DFT results

LDA gives FeCo3Mn4 (No. 229) a net spin moment of 1.9 μ_B/atom.
r2SCAN+D3(BJ) gives AgCuAsO4 (I-4) (+3% shear strain between [100] and [001]) a net spin moment of 0.1 μ_B/atom.
HSE06 gives ZrScFePd (No. 139) a net spin moment of 0.4 μ_B/atom.
r2SCAN predicts that MnRu3Ga2 (No. 164) (on the lattice of MnNi3Ga2) has a net spin moment of 0.4 μ_B/atom.
PBEsol predicts that V4Fe3W (No. 229) has a net spin moment of 0.2 μ_B/atom.
HSE06 predicts that PtNi (No. 166) has a net spin moment of 0.6 μ_B/atom. As measured, Ni0.5Pt0.5 (alloy, Fm-3m) has a saturation moment per atom of 0.22 μB (average moment per atom).
rVV10 gives VTe2 (No. 164) (+3.6% shear strain between [1-100] and [0001]) a net spin moment of 0.4 μ_B/atom.
LDA+SOC gives TaVIr2O8 (No. 71) a net spin moment of 0.0 μ_B/atom.
mBEEF gives Pd4Ni (Immm) (on the lattice of Rh4Ni) a net spin moment of 0.5 μ_B/atom.
LDA gives Ir2NiPt2 (No. 166) a net spin moment of 0.1 μ_B/atom.
HSE06 gives LaNiO4 (P-1) (-1% uniaxial strain along [001]) a net spin moment of 0.2 μ_B/atom.
rMS-RPBEl predicts that Ru6ZnGaSn4 (No. 191) has a net spin moment of 0.4 μ_B/atom.
optB86b-vdW predicts that Ba2FeO3 (No. 71) has a net spin moment of 0.4 μ_B/atom.
r2SCAN gives Fe2NiGa (No. 216) a net spin moment of 1.3 μ_B/atom. When it is measured, the saturation moment per atom is 1.222 μB (inverse Heusler, Hg2CuTi type, SQUID magnetometry).
rVV10 gives VSTe (P3m1) (on the lattice of SnSTe) a net spin moment of 0.4 μ_B/atom.
LDA predicts that ZrRhCo4 (No. 216) has a net spin moment of 1.0 μ_B/atom.
WC predicts that theta-MnN (+0.8% biaxial strain in the (001) plane) has a net spin moment of 0.0 μ_B/atom.
HSE06 gives LiFeF6 (No. 148) a net spin moment of 0.4 μ_B/atom.
TM predicts that CrGa2Te4 (P-3m1) has a net spin moment of 0.5 μ_B/atom.
LDA gives VTi2Se6 (No. 148) a net spin moment of 0.1 μ_B/atom.
r2SCAN+rVV10 gives Fe2BiSbO8 (No. 71) a net spin moment of 0.0 μ_B/atom.
PBEsol+SOC gives GeCu2O4 (No. 70) (+2% biaxial strain in the (110) plane) a net spin moment of 0.0 μ_B/atom.
HISS gives Sc2MnNbO7 (No. 8) a net spin moment of 0.4 μ_B/atom.
PBEsol gives CaNi4O8 (No. 166) (-1.5% uniaxial strain along [0001], other dimensions held) a net spin moment of 0.1 μ_B/atom.
LDA predicts that FeZn2Cu (No. 123) has a net spin moment of 0.5 μ_B/atom.
mBEEF predicts that Fe2CrCSn (No. 123) (+3% uniaxial strain along [001], other dimensions held) has a net spin moment of 1.4 μ_B/atom.
PBEsol+SOC gives Fe4CoGa (No. 123) a net spin moment of 1.8 μ_B/atom.
LDA predicts that Cu2Co2PtNi (No. 123) (-0.5% biaxial strain in the (001) plane) has a net spin moment of 0.6 μ_B/atom.
HSE06 gives Cu3Au-type MnPt3 a net spin moment of 1.3 μ_B/atom. In the lab, MnPt3 (Pm-3m) shows a saturation moment per atom of 1.03 μB (Cu3Au type, 77 K).
optB88-vdW gives Ba3Fe2S6 (I4/mmm) (remark: not the ground state) a net spin moment of 0.8 μ_B/atom.
r2SCAN+rVV10 gives NbVMn2 (No. 225) (on the lattice of NbVMo2) (remark: doubtful: the run may have ended in a false, metastable or unconverged electronic or spin state) a net spin moment of 1.7 μ_B/atom.
r2SCAN predicts that Ta2Ti2CN3 (P3m1) (on the lattice of Ta2W2CN3) has a net spin moment of 0.2 μ_B/atom.